rVV10 predicts that mitrofanovite Pt3Te4 has a formation energy of -0.19 eV/atom.
vdW-DF predicts that cupric oxide (CuO) (P4_2/mmc, no. 131) (remark: without LO-TO splitting) has a highest Γ-point phonon frequency of 499 cm-1. Experimentally, CuO (monoclinic (tenorite), C2/c) has a highest zone-centre phonon of 625 cm⁻¹ (powder, 300 K, Raman spectroscopy).
HSE06 hybrid DFT gives Ag2Sn3 (P-3m1, no. 164) (same cell size and shape as Ag2In3) (remark: without LO-TO splitting) a highest Γ-point phonon frequency of 145 cm-1.
HSE06 hybrid DFT gives lithium indium diselenide (LiInSe2) (R-3m, no. 166) an average volume per atom of 21.5 Å³/atom.
DFT (PBEsol) predicts that Ir3Mg (Cmmm, no. 65) (same cell size and shape as Ir3Zn) has a DOS within ~0.2 eV of EF of 0.735 states/eV per atom, an avg. Fermi velocity vF of 5.193 10⁵ m/s, a free-carrier plasma energy averaged over all directions of 7.174 eV and a direction-averaged resistivity scaling figure of merit (ρ0λ) of 6.533 10⁻¹⁶ Ω m².
r2SCAN meta-GGA gives KSrRhF6 (P312, no. 149) a formation energy of -2.87 eV/atom.
PBE0-1/3 gives indium oxide (In2O3) (Pbcn, no. 60) (biaxial ε∥ = -1.5%, (010) plane) a theoretical band-gap energy of 4.19 eV. Measurements on unstrained In2O3 (bixbyite) find a band gap of 2.9 eV (direct, dipole-forbidden).
rVV10 gives lithium iodide (LiI) (P-3m1, no. 164) (uniaxial strain ∥ [1-100]: +0.5%) a frequency of the lowest Γ-point optical mode (negative values denote imaginary frequencies) of 45.39 cm-1.
r2SCAN meta-GGA predicts that WIr2Ga (P4/mmm, no. 123) has a phonon-limited basal-plane resistivity at 300 K of 10.60 μΩ·cm, a ρph(300 K) along c of 8.095 μΩ·cm, an electron-phonon interaction constant lambda of 0.517 and a conduction-electron mean free path at 300 K of 17.07 nm.
HISS gives NbW2Mo9 (Immm, no. 71) (biaxial ε∥ = -0.75%, (010) plane) a theoretical band-gap energy of 0.00 eV.
HSE06 hybrid DFT gives YZn2GaAl (Imm2, no. 44) a theoretical band-gap energy of 0.00 eV.
vdW-DF-cx gives TaWS4 (P-6m2) an average volume per atom of 18.2 Å³/atom.